First-principles data

| crystal | space group | system | functional | remark | theoretical direct gap Eg,dir [eV] | observed |
|---|---|---|---|---|---|---|
| marcasite FeS2 | - | +1% (001) biaxial strain | GW (G0W0@PBE) | - | 1.044 | - |
| InGaS2 | - | sheet, +3% uniaxial strain in its plane, at right angles to a shortest lattice vector, other dimensions held | PBE0@PBE | - | 3.328 | - |
| BiSb3Te6 | R3m | - | r2SCAN+rVV10 | doubtful: the gap is so narrow that the bands may be crossed or inverted | 0.128 | BiSb3Te6 (alloy, R-3m): band gap = 0.17 eV (FTIR absorption edge) |
| KGaSiO4 | P63 | - | hybrid DFT (HSE06) | - | 5.940 | - |
| trigonal Se | - | uniaxial [1-100] strain of -1.5% | PBE+D3(BJ) | - | 0.434 | unstrained Se (P3221): smallest direct gap = 1.95 eV (at an unstated temperature) |
| MgInAlO4 | R3m | +2% strain along [1-100], no Poisson relaxation | DFT (r2SCAN) | - | 3.380 | - |
| rhombohedral KNbO3 | - | - | MS2 | - | 3.570 | - |
| GeNBr | - | freestanding sheet | HSE06@PBE | - | 2.506 | - |